SevenNet-0 (machine-learned potential) gives orthorhombic V₂TiMoO₈ (Cmmm) (remark: without LO-TO splitting) a top optical phonon of 666 cm⁻¹.
DFT (LDA) gives cubic double perovskite BYNO (remark: without LO-TO splitting) a top optical phonon of 829 cm⁻¹. When it is measured, the highest zone-centre phonon is 806 cm⁻¹ (powder, Raman).
CHGNet 0.3.0 (machine-learned potential) predicts that trigonal Ga₂AlP₃ (P3m1) (+1% isotropic strain within the (0001) plane) (remark: without LO-TO splitting) has a top optical phonon of 265 cm⁻¹.
rigid-ion Morse (force field) gives orthorhombic ordered Mg₀.₅Zn₀.₅O (Pmn2₁) (under uniaxial strain of -1% in the [010] direction) (remark: without LO-TO splitting) a top optical phonon of 650 cm⁻¹.
PET-MAD-S 1.6 (machine-learned potential) predicts that orthorhombic SiWO₄ (Cmmm) (remark: without LO-TO splitting) has a top optical phonon of 904 cm⁻¹.
rVV10 gives rhombohedral iron(III) bromide (FeBr₃) (R-3) (+2.4% isotropic strain within the (0001) plane) (remark: without LO-TO splitting) a top optical phonon of 200 cm⁻¹.
DFT-PBE predicts that trigonal GeSi₅ (P3m1) (at 2 gigapascals) (remark: without LO-TO splitting) has a top optical phonon of 504 cm⁻¹.
PET-OMAD-S (machine-learned potential) predicts that CuGaBiI (P63mc) (remark: without LO-TO splitting) has a top optical phonon of 221 cm⁻¹.
rigid-ion Morse (force field) gives LiCrTiO4 (Imma) (remark: without LO-TO splitting) a top optical phonon of 841 cm⁻¹. In the lab, LiCrTiO4 (alloy, Fd-3m) shows a highest zone-centre phonon of 665 cm⁻¹ (Raman).
rigid-ion Morse (force field) gives ZrO2 (Pbcn) (remark: without LO-TO splitting) a top optical phonon of 900 cm⁻¹. As measured, ZrO2 (monoclinic, P21/c) has a highest zone-centre phonon of 753 cm⁻¹ (powder, Raman spectroscopy).
PET-MAD-S 1.6 (machine-learned potential) gives rhombohedral PbCdTe₂ (R-3m) (remark: without LO-TO splitting) a top optical phonon of 113 cm⁻¹.
DFT-PBEsol gives tetragonal ordered Hf₀.₅Zr₀.₅O₂ (P-4m2) (+0.5% isotropic strain within the (001) plane) (remark: without LO-TO splitting) a top optical phonon of 649 cm⁻¹.